How well do first-principles methods describe C3H3CsN2O3S (P21/c)?

Volume: calculated: r2SCAN+rVV10 12.98 Å³/atom | expt.: 13.60 Å³/atom (298 K, diffraction)